Simulation summary

compound, symmetry, system, functional, remark, result, experiment
PtCoGeSi, P21/m, -, DFT-PBE, -, calculated density 10.34 g/cm^3; average nearest-neighbor distance 2.366 Å; lattice parameter a 5.316 Å; cell parameter along the b axis 3.514 Å; cell length c 6.103 Å; interaxial angle β in the conventional cell 90.41 °, -
tetragonal CHf2N2Zr, I4/mmm, -, DFT-PBEsol, -, lattice parameter a 3.212 Å; cell length c 13.72 Å; calculated density 11.46 g/cm^3; average nearest-neighbor distance 2.260 Å, -
rhombohedral GeSeSnTe, R3m, under uniaxial strain of +2% in the [0001] direction, DFT (LDA), -, E(ε) − E(0) 1.293 meV per atom; uniaxial stress σ (positive in tension) 0.781 GPa, -
rhombohedral Mn2O6TiZr, R3, -, DFT (LDA), not the ground state, magnetic moment per atom 1.0 μB per atom, -
Cu3Au-type Pt3Sn, -, -, PET-OMAD-S (machine-learned potential), -, bulk modulus B0 205 GPa, -
rhombohedral AgAl, R-3m, -, WC, -, "bulk resistivity × MFP, c direction 11.89 10⁻¹⁶ Ω m²", -
monoclinic CdO4Zn3, Cm, P = 12 GPa, HSE06@PBE, -, calculated E_gap 2.0 eV, "CdO4Zn3 (alloy, P63mc): band gap 2.46 eV (film, near-band-edge luminescence)"
InScO3, P3m1, -, DFT (LDA), -, calculated minimum direct band gap 1.163 eV, -
orthorhombic Hf3P2SSe2, Amm2, P = 1.5 GPa, PET-OMat-S (machine-learned potential), -, V/N 20 Å3/atom, -
tetragonal CdCuO2, P-4m2, -, SevenNet-l3i5 (machine-learned potential), -, lowest zone-centre optic mode frequency (negative when imaginary) 128.2 cm⁻¹, -
hexagonal N3NbTa2, P-62m, P = 4 GPa, rSCAN, -, Fermi-level density of states 0.103 states/eV per atom, -
tetragonal N2TiZr, P4/mmm, -, PET-OMat-S (machine-learned potential), -, Hill shear modulus 134.9 GPa; Young's modulus (Voigt–Reuss–Hill average) 343.9 GPa; stiffness matrix element C11 426.4 GPa; stiffness matrix element C12 202.1 GPa; stiffness matrix element C13 133.4 GPa; stiffness matrix element C33 503.7 GPa, -
cubic TeZn, -, -, DFT-PBEsol, -, V/N 28 Å3/atom, volume 28.22 Å³/atom (diffraction)
ZrSiGe2, P3m1, -, DFT-PBEsol, -, formation enthalpy -0.1 eV per atom, -
hexagonal FeGeRh, P-62m, -, DFT-PBEsol, -, mean density of states in a window of roughly ±0.2 eV centred on EF 0.710 states/eV per atom; spin polarization near EF -61.32 %; largest single-site spin moment (m_max) 2.662 Bohr magnetons, -
trigonal N6Nb2V3Zr, P3m1, under uniaxial strain of -1% in the [0001] direction, DFT-PBE, -, V/N 10 Å3/atom, -
monoclinic CoO2Zn, Cm, biaxially strained by -2% in the (001) plane, MACE-MPA-0 (machine-learned potential), -, "E(ε) − E(0) 5.398 meV per atom; average in-plane normal stress (+ tensile, − compressive) -3.519 GPa", -
rhombohedral C4HfMoTa2, R3m, under uniaxial strain of -3% in the [1-100] direction, MACE-MPA-0 (machine-learned potential), -, V/N 11 Å3/atom, -
monoclinic Al3Cu3MoNb, Pm, -, PET-MAD-S 1.6 (machine-learned potential), -, lowest zone-centre optic mode frequency (negative when imaginary) 81.85 cm⁻¹, -
orthorhombic GaInTe2, I222, under uniaxial strain of -1% in the [100] direction, DFT-PBE, -, lattice parameter a 6.915 Å; cell parameter along the b axis 8.397 Å; cell length c 8.479 Å; calculated density 5.932 g/cm^3; average nearest-neighbor distance 2.899 Å; distance from gallium to the closest atom in its first coordination shell 2.688 Å, -
Ba4Ti3O10, Cmce, "+2.4% uniaxial strain along [010], other dimensions held", rigid-ion Morse (force field), doubtful, E(ε) − E(0) 6.112 meV per atom; uniaxial stress σ (positive in tension) 5.666 GPa, -
TaNbC2, Imm2, -, DFT-PBEsol, -, bulk modulus B0 299 GPa, -
Ga2AlAs3, Imm2, +1% biaxial strain in the (001) plane, DFT (LDA), -, "E(ε) − E(0) 1.627 meV per atom; average in-plane normal stress (+ tensile, − compressive) 1.155 GPa", -
Sn2CdS3, P-3m1, -, SevenNet-l3i5 (machine-learned potential), -, Hill shear modulus 16.38 GPa; Young's modulus (Voigt–Reuss–Hill average) 45.14 GPa; stiffness matrix element C11 80.07 GPa; stiffness matrix element C12 53.55 GPa; stiffness matrix element C13 51.09 GPa; stiffness matrix element C33 82.65 GPa, -